Calculated properties

| Crystal | Space group | Case | experiment | Theory | Mean atomic volume [Å^3/atom] |
|---|---|---|---|---|---|
| tetragonal K₂ZnSiTe₄ | I4̄2m, no. 121 | - | - | PBEsol | 30.5 |
| cubic PdMgSn | F4̄3m, no. 216 | - | - | PET-OMAD-S (machine-learned potential) | 20.6 |
| WMn2Si | Fm-3m | - | - | LDA | 11.6 |
| tetragonal yttrium niobate | - | biaxially strained by +1.6% in the (001) plane | unstrained YNbO4 (C2/c): volume 12.36 Å³/atom (diffraction) | PET-OMAD-S (machine-learned potential) | 12.4 |
| tetragonal BaGaAlSe₄ | P4/nbm, no. 125 | - | - | PBEsol | 28.2 |
| rhombohedral IrAlF₆ | R3̄, no. 148 | - | - | r2SCAN | 11.3 |
| monoclinic Mg₃CdRh₄Ge₂ | Cm, no. 8 | - | - | PET-OMat-S (machine-learned potential) | 17.6 |
| Zn6S2Te3Se | P1 | - | - | HISS | 24.3 |
| orthorhombic GaIn₃N₄ | Pmn2₁, no. 31 | - | - | PBEsol | 14.3 |
| cubic NbPtAg₄ | F4̄3m, no. 216 | - | - | PBEsol | 16.7 |
| monoclinic AgNCO | P2₁/m, no. 11 | -4.5% uniaxial strain parallel to [100] | unstrained AgNCO (P21/m): volume 14.89 Å³/atom (diffraction) | r2SCAN+D3(BJ)-ATM | 14.0 |
| orthorhombic Ge₂MgSe₂Te | Immm, no. 71 | - | - | r2SCAN+rVV10 | 23.2 |
| tetragonal Zr₂RhAu | P4/mmm, no. 123 | - | - | PBEsol | 17.9 |
| FeCo4Pd | P3m1 | - | - | SevenNet-l3i5 (machine-learned potential) | 12.1 |
| trigonal Pd₂AuSn₂ | P3̄m1, no. 164 | - | - | PBEsol | 19.4 |
| rhombohedral NaLiSn₂I₆ | R3, no. 146 | - | - | MS0 | 38.6 |
| tetragonal Sr₂Ag | I4/mcm, no. 140 | - | - | vdW-DF3-opt1 | 35.8 |
| tetragonal BaAg₂S₂ | I4/mmm, no. 139 | - | BaAg2S2 (P-3m1): volume 23.97 Å³/atom (diffraction) | r2SCAN | 22.7 |
| tetragonal LaAg₄ | I4/mmm, no. 139 | - | - | mBEEF | 22.0 |
| tetragonal Ca₂Zn₃S₄Se | I4̄m2, no. 119 | - | - | AM05 | 23.9 |
| orthorhombic BaSrCdAs₂ | Cmc2₁, no. 36 | biaxially strained by -2% in the (001) plane | - | HSE06 | 30.1 |
| tetragonal Mg₂ScAg | P4/mmm, no. 123 | - | - | SevenNet-l3i5 (machine-learned potential) | 21.1 |
| tetragonal InGaSb₂ | P4̄m2, no. 115 | - | - | LDA | 30.7 |
| monoclinic Sb₂S₂Te | C2/m, no. 12 | - | - | PET-OMAD-S+D3(BJ) (machine-learned potential) | 24.6 |
| monoclinic GaAlSe₃ | Cc, no. 9 | - | - | r2SCAN | 25.4 |
| orthorhombic Cu₂Al | Cmc2₁, no. 36 | - | - | PET-MAD-S 1.6 (machine-learned potential) | 12.8 |
| tetragonal TaCu₅Al₄ | P4/mmm, no. 123 | - | - | HSEsol | 13.2 |
| trigonal HfTi₂GeC₄ | P3m1, no. 156 | - | - | PET-OMat-S (machine-learned potential) | 13.6 |
| orthorhombic Hg₃S₂Se | Imm2, no. 44 | - | - | HSE06 | 27.1 |
| orthorhombic Ta₃Al | Cmcm, no. 63 | - | - | r2SCAN | 17.3 |
| tetragonal Rb₂MnI₄ | I4/mmm, no. 139 | biaxially strained by -1.5% in the (001) plane | - | r2SCAN | 42.6 |
| aluminum antimonide (AlSb) | - | biaxially strained by +0.8% in the (110) plane | unstrained AlSb (F-43m): volume 28.86 Å³/atom (diffraction) | WC | 29.9 |